First-principles data

Compound	Symmetry	Case	Theory	Theoretical band gap [eV]	expt.
BAl₃N₃Sb	P3m1	-	TM	0.00	-
Al₂Ga₂Sr₂TeS₇	Cm	-2.4% uniaxial strain along [100]	r²SCAN0	4.65	-
infinite-layer CuSrO₂	P4/mmm	+1.5% uniaxial strain along [100]	HSE06	0.00	unstrained CuSrO2 (phase not stated): optical gap 1.8 eV (charge-transfer gap)
Sc3In3AlN7	R3m	-	mBEEF	1.65	-
Nb2AlC	R-3m	-	AM05	0.00	Nb2AlC (P63/mmc): band gap 0 eV (a metal, no gap)
Al₂GaSc₃N₆	P3̄m1	-	HSE06	2.14	-
scheelite-type hafnium silicate	I4₁/a	+2.4% biaxial strain in the (110) plane	HSE12s	6.77	unstrained HfSiO4 (amorphous): band gap 6.0 eV
lutetium pyrosilicate	C2/m	+3% biaxial strain in the (100) plane, other dimensions held	HSE06	6.30	unstrained Lu2Si2O7 (C2/m): optical gap 7.15 eV (10 K, exciton peak in synchrotron VUV luminescence excitation)
WLuN₃	P2₁/m	-	B3PW91	2.52	-
AcLi₂NaP₂	P3̄m1	-4.5% biaxial strain in the (0001) plane	LDA	0.43	-
cadmium sulfide	R3m	+1.5% biaxial strain in the (0001) plane	PBEsol	1.03	unstrained CdS (phase not stated): band gap 2.42 eV (direct, bulk)
ZrHfSe₂Te₂	C2/m	-1.6% biaxial strain in the (100) plane	r²SCAN+rVV10	0.00	-